With GGA-PBE, we obtain for TeCr3O8 [Pm] a volume per atom of 11.7 Å³/atom. Calculations on zirconium titanate (ZrTiO₄) [Pmmm] with PET-MAD-S 1.6 (machine-learned potential) yield a volume per atom of 11.7 Å³/atom. Calculations on InNa₃Se₂ [Pmmm] (at p = 0.5 GPa) with PET-OMAD-S (machine-learned potential) yield a volume per atom of 30.6 Å³/atom. With GGA-PBE, we obtain for TiMoSi₂ [Pmc2₁] ((100) biaxial strain, ε = +0.75%) a volume per atom of 14.6 Å³/atom. With PET-OMat-S (machine-learned potential), we obtain for TaNb₂VO₁₀ [Amm2] ((100) biaxial strain, ε = +1%) a volume per atom of 17.4 Å³/atom. With GGA-PBEsol, we obtain for Ni₂GeSi [P2₁] ((001) biaxial strain, ε = -1.6%) a volume per atom of 11.9 Å³/atom. With AM05, we obtain for TiAg2 [I4/mmm] (at 9 GPa) a volume per atom of 15.4 Å³/atom. Calculations on HfMn6Sn6 [P6/mmm] (no spin) with GGA-PBEsol yield a volume per atom of 15.9 Å³/atom. Calculations on CuAgIn5Sn [P4mm] (at 1 GPa) with GGA-PBEsol yield a volume per atom of 21.7 Å³/atom. Measurements on BaSe (Fm-3m) find a volume of 35.94 Å³/atom (diffraction). Calculations on rock-salt BaSe [Fm-3m] with PET-OMat-S (machine-learned potential) yield a volume per atom of 37.4 Å³/atom. In experiments on LiPt7 (Fm-3m), the volume is 14.41 Å³/atom (diffraction). Calculations on LiPt₇ [Fm3̄m] with RPBE yield a volume per atom of 15.4 Å³/atom. Calculations on Zr₂NO [R3̄m] with GGA-PBEsol yield a volume per atom of 11.8 Å³/atom. Calculations on ZrGeSi₂O₈ [P3m1] with PET-OMAD-S (machine-learned potential) yield a volume per atom of 20.8 Å³/atom. Calculations on GaScO₃ [R3] with optB88-vdW yield a volume per atom of 11.3 Å³/atom. Calculations on LaH₂F [P6/mmm] with SevenNet-l3i5+D3(BJ) (machine-learned potential) yield a volume per atom of 16.5 Å³/atom. Calculations on InGaAlN₃ [Cm] ((001) biaxial strain, ε = -1.5%) with PET-OMat-S (machine-learned potential) yield a volume per atom of 12.4 Å³/atom.